Simulation summary

PBEsol predicts that YGaSn [P6/mmm] (on the lattice of PuGaSn) has an electronic DOS in a window of about ±0.2 eV centered on the Fermi energy of 0.496 states/eV per atom.
r2SCAN predicts that Pd3Sn [Fm-3m] (on the lattice of Cu3Sn) has an electronic DOS in a window of about ±0.2 eV centered on the Fermi energy of 0.344 states/eV per atom and a mean carrier speed at the Fermi energy of 9.896 10⁵ m/s.
HSE06 gives TiNb3Ga4 [Pmm2] (+1% biaxial strain in the (001) plane) an electronic DOS in a window of about ±0.2 eV centered on the Fermi energy of 0.321 states/eV per atom.
TASK predicts that Ga4NAs3 [P3m1] has an electronic DOS in a window of about ±0.2 eV centered on the Fermi energy of 0.043 states/eV per atom.
MS0 predicts that MgLa3S [Pmmm] has an electronic DOS in a window of about ±0.2 eV centered on the Fermi energy of 0.879 states/eV per atom.
PBEsol+SOC predicts that MoPd5Si4 [P4/mmm] has an electronic DOS in a window of about ±0.2 eV centered on the Fermi energy of 0.488 states/eV per atom.
LDA gives Pt5NiPd4 [P4/mmm] (on the lattice of Pt5NiCu4) an electronic DOS in a window of about ±0.2 eV centered on the Fermi energy of 1.492 states/eV per atom and a maximum local spin moment of 0.000 Bohr magnetons.
v2-sregTM gives Nb5V2 [I4/mmm] (remark: doubtful: the average over energy may be far from the value at the Fermi level itself, and can even change the other way) an electronic DOS in a window of about ±0.2 eV centered on the Fermi energy of 1.538 states/eV per atom.
MS2 gives CeAu2Si2 [I4/mmm] an electronic DOS in a window of about ±0.2 eV centered on the Fermi energy of 0.967 states/eV per atom, a spin polarisation in the vicinity of the Fermi level of 73.53 % and a maximum local spin moment of 0.867 Bohr magnetons. As measured, CeAu2Si2 (I4/mmm) has an ordered moment of 1.29 μB (for Ce, 5 K, ordered moment of the A-type antiferromagnet).
HSE06 predicts that MnP-type ZrTe [Pnma] (at 1 GPa) has an electronic DOS in a window of about ±0.2 eV centered on the Fermi energy of 0.310 states/eV per atom.
WC gives TiSi [Cmmm] (+1% uniaxial strain along [001]) an electronic DOS in a window of about ±0.2 eV centered on the Fermi energy of 0.547 states/eV per atom and a mean carrier speed at the Fermi energy of 4.288 10⁵ m/s.
PBEsol predicts that Mn2FePtNi2 [P4mm] has an electronic DOS in a window of about ±0.2 eV centered on the Fermi energy of 0.744 states/eV per atom, a spin polarisation in the vicinity of the Fermi level of -42.13 % and a maximum local spin moment of 3.468 Bohr magnetons.
TASK predicts that Ga3Al2N2Sb3 [Cm] (on the lattice of Ga3Al2N2As3) has an electronic DOS in a window of about ±0.2 eV centered on the Fermi energy of 0.051 states/eV per atom.
PBEsol+SOC predicts that MnIr2Al3 [P4/mmm] has an electronic DOS in a window of about ±0.2 eV centered on the Fermi energy of 0.445 states/eV per atom, a maximum local spin moment of 1.597 Bohr magnetons and a magnitude of the largest atomic orbital magnetic moment of 0.018 Bohr magnetons.
PBEsol gives Cu7Ag [P-6m2] (+0.75% biaxial strain in the (10-10) plane) an electronic DOS in a window of about ±0.2 eV centered on the Fermi energy of 0.346 states/eV per atom, an E(ε) − E(0) of 0.757 meV/atom and a mean in-plane stress (negative in compression) of 1.358 GPa.
LDA gives Ti3Si5Ge [C2] an electronic DOS in a window of about ±0.2 eV centered on the Fermi energy of 0.426 states/eV per atom.
WC gives In2Al2NAs3 [Pmm2] (on the lattice of In2Al2NP3) an electronic DOS in a window of about ±0.2 eV centered on the Fermi energy of 0.027 states/eV per atom.
HSE06 gives Nb7Sn [I4/mmm] (+1.2% biaxial strain in the (110) plane) an electronic DOS in a window of about ±0.2 eV centered on the Fermi energy of 0.967 states/eV per atom.
SCAN gives AuPbBi [P3m1] an electronic DOS in a window of about ±0.2 eV centered on the Fermi energy of 0.418 states/eV per atom and a mean carrier speed at the Fermi energy of 8.889 10⁵ m/s.
PBEsol predicts that CoIrSi [P63/mmc] has an electronic DOS in a window of about ±0.2 eV centered on the Fermi energy of 0.666 states/eV per atom.
r2SCAN gives In2BSbAs2 [Imm2] (-0.5% uniaxial strain along [100]) an electronic DOS in a window of about ±0.2 eV centered on the Fermi energy of 0.111 states/eV per atom, an E(ε) − E(0) of 0.203 meV/atom and a uniaxial stress (tension positive) of -0.410 GPa.
LAK gives WAu5 [P-62m] (+2.4% biaxial strain in the (0001) plane) an electronic DOS in a window of about ±0.2 eV centered on the Fermi energy of 0.489 states/eV per atom.
HSE06 gives Yb4SiSe3 [I4/mmm] an electronic DOS in a window of about ±0.2 eV centered on the Fermi energy of 0.645 states/eV per atom.
optB88-vdW+SOC gives CrSn2 [P6222] an electronic DOS in a window of about ±0.2 eV centered on the Fermi energy of 0.837 states/eV per atom, a maximum local spin moment of 3.494 Bohr magnetons and a magnitude of the largest atomic orbital magnetic moment of 0.017 Bohr magnetons.